At the PBEsol level, CoRuAl2 (P4/mmm) shows an E_f of -0.62 eV atom⁻¹.

According to HSE06, a neutral Te-on-S antisite (site 3 of 3) in CdZn5S3Te3 (P3m1) (36-atom cell) has a calculated largest eigenvalue gap in the neighborhood of the Fermi level of 0.789 eV and a calculated gap between the highest occupied and lowest unoccupied levels of 0.789 eV.

At the LDA level, petedunnite (CaZnSi2O6) (C2/c) (remark: doubtful: it includes the strain energy of another functional's geometry) shows an E_f of -2.91 eV atom⁻¹.

At the PET-MAD-S 1.6 (machine-learned potential) level, SnSSe (Imma) shows an E_f of -0.46 eV atom⁻¹.

At the PBEsol level, CaZrCo4Si4 (C2/m) shows an E_f of -0.77 eV atom⁻¹.

At the PBE level, Li2TaNbO6 (R3) shows a calculated largest eigenvalue gap in the neighborhood of the Fermi level of 3.435 eV and a calculated gap between the highest occupied and lowest unoccupied levels of 3.435 eV.

At the PBE level, the (0001) surface plane of corundum-type indium sesquioxide (R-3c) (4.9 Å film) shows a nearest-neighbor distance averaged over all atoms of 2.052 Å, a vertical distance between the film's topmost and bottommost nuclei of 3.185 Å and a shortest interatomic distance d_min of 2.018 Å.

At the r²SCAN level, a nanosheet of NbMoS3Se shows a D(E) averaged from about 0.4 eV below to about 0.4 eV above E_F of 0.420 states/eV per atom.

According to LDA, TaNb2Si9C12 (P31m) (remark: doubtful: it includes the strain energy of another functional's geometry) has a ΔE_mix vs. P3m1 TaSi3C4 and P3m1 NbSi3C4 of 0.147 meV per atom.

At the optB88-vdW level, Pb_i⁰ in lead dibromide (PbBr2) (P3m1) (36-atom cell, Br-rich) (remark: doubtful: it includes the strain energy of another functional's geometry) shows a formation energy E_f of 5.21 eV.

At the PBEsol level, BaSr3Zr2Sn2O12 (I4mm) shows a mass per unit volume of 6.051 g/cm^3, a nearest-neighbor distance averaged over all atoms of 2.204 Å, a lattice parameter a of 5.828 Å, a unit-cell parameter c of 16.35 Å, an average distance from Ba to its 12 nearest neighbors of 2.929 Å and an average distance from Sr to its 12 nearest neighbors of 2.900 Å.

According to HSE06+D3(BJ), a sheet of InS (P-6m2) (1 layer) has an electron affinity of 4.12 eV.

According to r²SCAN, the (110) surface plane of CoFe (Pm-3m) (5.9 Å film) has a magnetization M of 2.32 Bohr magnetons per atom.

According to HSE06, the (110) surface of KH (Fm-3m) (11.9 Å film) has a calculated E_g of 3.27 eV.

At the HSE06 level, v_Al⁰ (site 1 of 3) in Al3B5N8 (Cm) (32-atom cell) (remark: doubtful: the moment doesn't fit the electron count, so bands are partly filled on this k-mesh) shows a calculated largest eigenvalue gap in the neighborhood of the Fermi level of 2.369 eV, a calculated gap between the highest occupied and lowest unoccupied levels of 0.000 eV, a total spin moment m_s of the cell of 1.222 μ_B and a maximum spin magnetic moment on a single atom of 0.596 μ_B.

According to LDA+U, a nanosheet of brucite-type H2FeO2 (2 layers) (remark: doubtful: the run may have ended in a false, metastable or unconverged electronic or spin state) has a maximum spin magnetic moment on a single atom of 3.520 μ_B.

According to PBEsol, N_O in t-hafnium dioxide (1 in 16) has a total spin moment m_s of the cell of 0.999 μ_B and a maximum spin magnetic moment on a single atom of 0.425 μ_B.

According to r²SCAN, C_i⁰ in Ti3MoAl8 (Amm2) (36-atom cell) has a largest host-atom relaxation distance of 0.101 Å.

At the LDA level, Cd3STe2 (P31m) shows an E_f of -0.44 eV atom⁻¹.

At the MACE-MPA-0 (machine-learned potential) level, Zn_i⁰ in zinc(II) selenide (ZnSe) (I-4m2) (under +1.2% of biaxial strain in the (001) plane, 32-atom cell, Se-rich) shows a formation energy E_f of 3.76 eV.

At the PBEsol level, the (001) surface of IrCoGeSi (P21) (4.7 Å film) shows a nearest-neighbor distance averaged over all atoms of 2.369 Å, a vertical distance between the film's topmost and bottommost nuclei of 3.101 Å and a shortest interatomic distance d_min of 2.352 Å.

According to LDA, orthorhombic bismuth niobate has a calculated largest eigenvalue gap in the neighborhood of the Fermi level of 2.895 eV and a calculated gap between the highest occupied and lowest unoccupied levels of 2.895 eV. Experimentally, it has an optical gap of 3.08 eV (at an unstated temperature, by diffuse reflectance, on a polycrystal).

At the r2SCAN+D3(BJ) level, a nanosheet of SnGeS2Se2 (C2/m) (1 layer) shows a cleavage energy E_cl of 0.28 J/m².

According to r2SCAN+D3(BJ)-ATM, v_Y⁰ in yttrium zirconate (Y2Zr2O7) (Fd-3m) (44-atom cell) has a total spin moment m_s of the cell of 3 μ_B and a maximum spin magnetic moment on a single atom of 0.210 μ_B.